Calculated properties

According to PBE, the (311) surface of W in Im-3m (6.7 Å film) has an average nearest-neighbor distance of 2.578 Å, a slab thickness between the outermost nuclei of 5.848 Å and a shortest nearest-neighbor distance of 2.489 Å.
According to r2SCAN, v$_\text{Pt}$ (q = 0) in ThPt$_2$Si$_2$ in Immm (biaxially strained by -1.2% in the (100) plane, supercell of 25 atoms, pure-element chemical potentials) (remark: doubtful: it includes the strain energy of another functional's geometry) has an E$_{form}$ of 1.26 eV.
At the LDA level, a CaMnSi(100) slab in P4/nmm (9.7-Å-thick slab) (remark: doubtful: it includes the strain energy of another functional's geometry) shows a γ$_{surf}$ of 1.48 J m⁻².
At the PBEsol level, HfZr7N8 in C2/m shows a heat of formation of -1.97 eV atom⁻¹.
According to MACE-MPA-0+D3(BJ) (machine-learned potential), an ordered CdS$_{0.25}$Se$_{0.25}$Te$_{0.5}$(010) slab in Cm (4.4-Å-thick slab) has a γ$_{surf}$ of 0.32 J m⁻².
According to PBE+D3(BJ), a Mg$_2$Ge$_3$O$_8$(100) slab in C2/m (9.7-Å-thick slab) has an ionisation energy of 5.46 eV.
According to r2SCAN, an ordered GaP$_{0.25}$As$_{0.5}$Sb$_{0.25}$(010) slab in Cm (4.1-Å-thick slab) has an ionisation energy of 5.46 eV.
At the PBEsol level, a ZrNb$_3$C$_4$(11$\bar{2}$0) slab in R$\bar{3}$m (6.4-Å-thick slab) shows an average nearest-neighbor distance of 2.121 Å, a slab thickness between the outermost nuclei of 4.759 Å and a shortest nearest-neighbor distance of 2.061 Å.
According to HSE06@PBE, K$_2$PtC$_2$ in P$\bar{3}$m1 has a calculated band-gap energy of 1.84 eV.
At the HSE06@PBE level, a (010) slab of CaF$_2$ (calcium fluoride) in Pnma (7.3-Å-thick slab) shows an ionisation energy of 9.79 eV. Experimentally, CaF2 (Fm-3m) has an ionisation energy of 11.96 eV (printed as work function, Fermi energy plus half the gap).
At the PBEsol level, v$_\text{Ge}$ (q = 0) (site 1 of 2) in Ge$_2$SiN$_4$ in Cc (cell size N$_{atoms}$ = 28) (remark: doubtful) shows a highest spin magnetic moment among all atomic sites of 0.492 μB.
According to HSEsol, ordered Ge$_{0.8}$Si$_{0.2}$ in Imm2 has a calculated band-gap energy of 1.00 eV. Experimentally, Ge0.8Si0.2 (diamond, random alloy, Fd-3m) has a band gap of 0.85 eV (300 K).
According to r2SCAN+SOC, ordered Sn$_{0.5}$Ge$_{0.25}$Si$_{0.25}$ in Pmm2 (+0.5% (001) epitaxial strain, {001} in tetragonal indexing) has a density of states within about 0.4 eV of the Fermi energy of 0.062 states/eV per atom.
According to PBE, an ordered Ga$_{0.5}$Al$_{0.5}$Sb$_{0.25}$As$_{0.75}$(11$\bar{2}$0) slab in R3m (4.1-Å-thick slab) has an ionisation energy of 5.28 eV.
At the HSE06 level, a sheet of Bi4Sb2STe8 in C2/m (1 layer) shows a calculated band-gap energy of 1.14 eV.
According to PBE, a CuAl$_3$(11$\bar{2}$0) slab in R$\bar{3}$m (7.1-Å-thick slab) has a γ$_{surf}$ of 0.96 J m⁻².